In experiments on ZrC (Fm-3m), the shear modulus is 162 GPa (298 K) and the Young's modulus is 402 GPa (nanoindentation). At the PET-MAD-S 1.6 (machine-learned potential) level, B3 ZrC shows a Voigt–Reuss–Hill shear modulus of 49.65 GPa, an aggregate Young's modulus Y (VRH) of 134.3 GPa and a ΔE relative to the B1 phase of 618.2 meV/atom. At the MACE-MPA-0 (machine-learned potential) level, TiSiO<sub>4</sub> in F-43m, #216 shows a Voigt–Reuss–Hill shear modulus of 26.74 GPa, an aggregate Young's modulus Y (VRH) of 73.95 GPa, a single-crystal elastic constant C11 of 127.2 GPa, a single-crystal elastic constant C12 of 94.15 GPa, a single-crystal elastic constant C44 of 36.93 GPa and a ν<sub>H</sub> of 0.383. At the PET-OMat-S (machine-learned potential) level, the lithium manganese iron oxide Li<sub>2</sub>MnFeO<sub>4</sub> in P2, #3 shows a Voigt–Reuss–Hill shear modulus of 61.48 GPa, an aggregate Young's modulus Y (VRH) of 155.9 GPa, a ν<sub>H</sub> of 0.268, an aggregate compressional wave velocity V<sub>P</sub> of 6.848 km/s, a speed of sound (shear waves, polycrystal) of 3.854 km/s and a θ<sub>D</sub> from the mean sound velocity of 603.6 K. When BP (F-43m) is measured, the shear modulus is 136 GPa and the Young's modulus is 324 GPa. At the DFT-LDA level, BP in P6<sub>3</sub>/mmc, #194 shows a Voigt–Reuss–Hill shear modulus of 48.38 GPa, an aggregate Young's modulus Y (VRH) of 119.2 GPa, a single-crystal elastic constant C11 of 421.9 GPa, a single-crystal elastic constant C12 of 127.7 GPa, a single-crystal elastic constant C13 of 0.28 GPa and a single-crystal elastic constant C33 of 25.26 GPa. According to Stillinger-Weber (force field), Hg2Zn2SeSTe2 in Pmm2 has a Voigt–Reuss–Hill shear modulus of 21.58 GPa and an aggregate Young's modulus Y (VRH) of 58.10 GPa. At the PET-OMat-S (machine-learned potential) level, Al<sub>4</sub>P<sub>3</sub>As in Cm, #8 shows a Voigt–Reuss–Hill shear modulus of 44.89 GPa, an aggregate Young's modulus Y (VRH) of 113.2 GPa, a ν<sub>H</sub> of 0.261, a Vickers hardness H<sub>V</sub> from an empirical formula of 6.779 GPa, an aggregate compressional wave velocity V<sub>P</sub> of 7.218 km/s and a speed of sound (shear waves, polycrystal) of 4.106 km/s. According to DFT (PBE), In<sub>4</sub>As<sub>3</sub>Sb in P3m1, #156 has a Voigt–Reuss–Hill shear modulus of 21.33 GPa, an aggregate Young's modulus Y (VRH) of 55.16 GPa, a single-crystal elastic constant C11 of 73.48 GPa, a single-crystal elastic constant C12 of 34.20 GPa, a single-crystal elastic constant C13 of 23.81 GPa and a single-crystal elastic constant C33 of 89.58 GPa. According to PET-OMAD-S (machine-learned potential), Ag<sub>3</sub>Ga<sub>4</sub> intermetallic in I4/mmm, #139 has a Voigt–Reuss–Hill shear modulus of 7.08 GPa, an aggregate Young's modulus Y (VRH) of 20.59 GPa, a single-crystal elastic constant C11 of 95.25 GPa, a single-crystal elastic constant C12 of 60.87 GPa, a single-crystal elastic constant C13 of 67.17 GPa and a single-crystal elastic constant C33 of 85.15 GPa.